DFT results

[LDA] rhodium aluminum germanide (RhAl6Ge2) (P-62m) (remark: doubtful: it includes the strain energy of another functional's geometry): formation energy = -0.29 eV per atom
[r2SCAN] intermetallic Rb4Al5In (Imm2): formation energy = -0.04 eV per atom
[N12] IrRu3Pt2Ni2Si8 (Cm): formation energy = -0.73 eV per atom
[r²SCAN+rVV10] Tl2ReCl2Br4 (C2/m) (remark: not the ground state): formation energy = -1.01 eV per atom
[r2SCAN] zirconium titanium germanide (Zr2Ti3Ge4) (P21/c): formation energy = -0.90 eV per atom
[LDA] zirconium titanium carbide (ZrTi2C3) (I4/mmm) (remark: doubtful: it includes the strain energy of another functional's geometry): formation energy = -0.83 eV per atom
[SevenNet-l3i5 (machine-learned potential)] Zr2Pt3Si4 (Cmce): formation energy = -0.91 eV per atom
[r2SCAN] rhombohedral holmium oxyfluoride: formation energy = -4.24 eV per atom [measured: formation enthalpy = -1220 kJ/mol (powder, 298 K, oxide melt drop solution calorimetry)]
[LDA] intermetallic BaCaIrGa (R3m) (remark: doubtful: it includes the strain energy of another functional's geometry): formation energy = -0.38 eV per atom
[BLYP] AgBiSb2Te4 (I4/mmm) (remark: doubtful: it includes the strain energy of another functional's geometry): formation energy = 0.05 eV per atom
[HSE06] SrSnSeS (Cm): formation energy = -1.34 eV per atom
[r²SCAN+rVV10] hafnium zirconium nickel arsenide (Hf2Zr2Ni3As8) (P-4m2): formation energy = -0.81 eV per atom
[PBEsol] Lu2Sc2Cu4O4SeS3 (I4mm): formation energy = -1.96 eV per atom
[PET-OMat-S (machine-learned potential)] Pb2Sn4ZnHgSe8 (C2/m): formation energy = -0.39 eV per atom
[PBEsol] intermetallic YNi2Zn (Pmma): formation energy = -0.43 eV per atom
[MS-PBEl] lithium thallium titanium chloride (LiTl2TiCl6) (P-3m1) (remark: doubtful: it includes the strain energy of another functional's geometry): formation energy = -1.43 eV per atom